AgSr₂Br₅ (space group C2/c) by GGA-PBEsol => computed lowest direct band-gap energy E_dir 2.117 eV
Mg₃Hg₃Se₂S₄ (space group Cm), same cell size and shape as Cd₃Hg₃Se₂S₄ by optB88-vdW => computed lowest direct band-gap energy E_dir 0.715 eV
Na₂BaS₂ (space group P3̄m1) by GGA-PBEsol => computed lowest direct band-gap energy E_dir 2.907 eV
Ag2GeTe2Se (space group Cmc21), on the lattice of Ag2GeTe2S by HSE06 hybrid DFT => computed lowest direct band-gap energy E_dir 0.931 eV
KTlBa₂Br₆ (space group R3) by GGA-PBEsol => computed lowest direct band-gap energy E_dir 4.209 eV
TiZr3SSe7 (space group P3m1), +0.5% biaxial strain in the (0001) plane by rVV10 (remark: doubtful: the gap is so narrow that the bands may be crossed or inverted) => computed lowest direct band-gap energy E_dir 0.216 eV
BaSrAgBi (space group F4̄3m), ε_biax = +1.5% in the (111) plane by HSE06 hybrid DFT => computed lowest direct band-gap energy E_dir 0.578 eV, E_strain 2.726 meV per atom, average in-plane normal stress (+ tensile, − compressive) 0.810 GPa
Ga2Al2PSb3 (space group P3m1) by HSE06 hybrid DFT => computed lowest direct band-gap energy E_dir 0.510 eV, hole effective mass mh* harmonically averaged over directions 0.176 m0
ordered MgS₀.₂Se₀.₈ (space group Immm) by HSE06 hybrid DFT => computed lowest direct band-gap energy E_dir 2.718 eV
BiIn₂SbTe₆ (space group Pm), +3% biaxial (001) strain at constant perpendicular cell length by HSE06+D3(BJ) => computed lowest direct band-gap energy E_dir 0.845 eV
ThSe₂Cl₂ (space group C2/m), ε_biax = +3% in the (001) plane by HSE06+D3(BJ) => computed lowest direct band-gap energy E_dir 1.832 eV, E_strain 10.58 meV per atom, average in-plane normal stress (+ tensile, − compressive) 1.948 GPa
Cs₂Na₂ZrS₃Se (space group P1) by HSE06 hybrid DFT => computed lowest direct band-gap energy E_dir 4.109 eV
Cd₂HgZn₃S₆ (space group P3m1) by ωB97X => computed lowest direct band-gap energy E_dir 6.447 eV
NaSe (space group C2/m), on the lattice of NaS by rSCAN => computed lowest direct band-gap energy E_dir 1.052 eV
Sr₂AsBr (space group R3̄m), +3.6% biaxial (0001) strain at constant perpendicular cell length by PBE0 => computed lowest direct band-gap energy E_dir 2.653 eV
BaMoO4 (space group Cmcm) by GW (G₀W₀@PBEsol) => computed lowest direct band-gap energy E_dir 6.511 eV [lab value: BaMoO4 (scheelite, I41/a): optical gap = 4.3 eV (powder, solid-state synthesis at 900 C, crystallite size 154 nm, UV-Vis absorption)]
CdHg₂Zn₃Te₆ (space group P3m1) by TASK => computed lowest direct band-gap energy E_dir 0.932 eV
carborundum (space group P6̄m2) by ωB97X => computed lowest direct band-gap energy E_dir 7.339 eV [lab value: SiC (3C, F-43m): smallest direct gap = 6.0 eV (298 K)]
BaAg₂GeSSe₃ (space group P1) by SCAN+rVV10 => computed lowest direct band-gap energy E_dir 0.798 eV
magnesium gallium selenide (space group P4̄2m) by DFT-LDA => computed lowest direct band-gap energy E_dir 1.201 eV [lab value: MgGa2Se4 (defect chalcopyrite-like, tetragonal, I-4): band gap = 2.96 eV (powder, 300 K, UV-Vis-NIR diffuse reflectance)]
CsCdP (space group P6₃/mmc) by HSE06 hybrid DFT => computed lowest direct band-gap energy E_dir 0.894 eV
ScGaAl₂N₄ (space group Cmmm), uniaxial strain ∥ [100]: +1.5% by B1WC => computed lowest direct band-gap energy E_dir 3.452 eV
Rb2TeI6 (space group Fm-3m), on the lattice of Cs2TeI6 by HSE06 hybrid DFT => computed lowest direct band-gap energy E_dir 2.336 eV
Na4H2O2BrCl (space group Pm), -1% uniaxial strain along [010] by DFT-LDA => computed lowest direct band-gap energy E_dir 3.561 eV